CsSnI3 (Pnma): calculated and measured properties

### Volume
| source | value | notes |
|---|---|---|
| experiment | 43.59 Å³/atom | 300 K, diffraction |
| a learned potential, on a structure that the potential relaxed and DFT didn't, by a learned potential, on a structure that it relaxed and DFT didn't | 44.47 Å³/atom | calculated |